First-principles data

crystal	space group	case	functional	remark	result	experiment
In2GaP3	I-4m2	biaxially strained by -0.75% in the (001) plane	PBEsol	-	V/N 23.4 Å3/atom	-
Ba2Au4ZnGaIn2	C222	-	r²SCAN	-	enthalpy of formation -0.59 eV/atom	-
HgCdSn2Se4	C2/m	-	PET-OMat-S (machine-learned potential)	-	enthalpy of formation -0.35 eV/atom	-
Cu2IrHg	P4/mmm	-	PBEsol	-	lowest optical phonon frequency at Γ (imaginary shown as negative) 95.43 cm-1	-
GaBNP	P3m1	8 GPa	r²SCAN	-	V/N 11.3 Å3/atom	-
WPt5	P-62m	4.5 GPa	HSE06	-	calculated VBM–CBM gap 0.00 eV	-
Sb3Se2	R-3m	-	PET-OMat-S (machine-learned potential)	-	V/N 28.2 Å3/atom	-
chalcopyrite silver selenogallate	-	uniaxially strained by +2.4% along [110]	optB86b-vdW	-	V/N 25.1 Å3/atom	unstrained AgGaSe2 (I-42d): volume 24.26 Å³/atom (diffraction)
β-Si3N4	P63/m	+1.5% biaxial strain in the (0001) plane	LDA	-	V/N 10.5 Å3/atom	unstrained Si3N4 (P63/m): volume 10.40 Å³/atom (295 K, diffraction)
CaPtSiGe2	I4mm	+2.4% biaxial strain in the (110) plane	PET-OMat-S (machine-learned potential)	-	lowest optical phonon frequency at Γ (imaginary shown as negative) 82.32 cm-1	-
V3S5Se	P3m1	-	r2SCAN+D3(BJ)	-	lattice parameter a 3.195 Å; cell parameter along the c axis 18.08 Å; crystallographic density Dx 4.073 g cm⁻³; mean nearest-neighbor separation 2.366 Å	-
In3Ga2P4Sb	R3m	biaxially strained by +1.6% in the (0001) plane	PBEsol	-	V/N 25.5 Å3/atom	-
Ba3CaH4N4	I4mm	-	PBE0	doubtful: it includes the strain energy of another functional's geometry	enthalpy of mixing ΔH_mix from the I4mm end members BaHN and CaHN 42.18 meV per atom	-
Zr3AgZn2	P4/mmm	-	HISS	-	DOS within ~0.2 eV of EF 0.569 states/eV per atom	-
WSi3C4	Amm2	-	r2SCAN+SOC	-	DOS within ~0.2 eV of EF 0.286 states/eV per atom	-
HfTiN2O	I4mm	-	LDA	-	V/N 15.2 Å3/atom	-
Mg3Ga	I4/mmm	-	MACE-MPA-0 (machine-learned potential)	-	enthalpy of formation -0.07 eV/atom	-
SrNiSeO6	P312	-	r2SCAN+rVV10	-	V/N 12.1 Å3/atom	-
TiSn3C4	P3m1	-	TM	-	enthalpy of formation 0.48 eV/atom	-
LaSc2AlN4	Pmmm	-	HSE06	without LO-TO splitting	maximum zone-center phonon frequency (no LO-TO splitting) 673 cm-1	-
TiTaZn4	P4/mmm	-	r²SCAN	-	resistivity ρ at 300 K 12.4 μΩ cm	-
MoZn2	R-3m	-	PET-MAD-S 1.6 (machine-learned potential)	doubtful: the cell is unstable against strain in DFT	G_Hill 49.52 GPa; modulus of elasticity (Hill average) 132.2 GPa; C11 203.1 GPa; C12 142.5 GPa; C13 62.85 GPa; C33 255.9 GPa	-
Au2BrI	P42cm	-	HSE06+D3(BJ)	doubtful: it relaxed to a cell whose proportions differ from the given one's by over 8%; without LO-TO splitting	maximum zone-center phonon frequency (no LO-TO splitting) 237 cm-1	-
Cd3Zn2Se3STe	Cm	uniaxially strained by +2% along [010]	CHGNet 0.3.0+D3(BJ) (machine-learned potential)	-	V/N 26.4 Å3/atom	-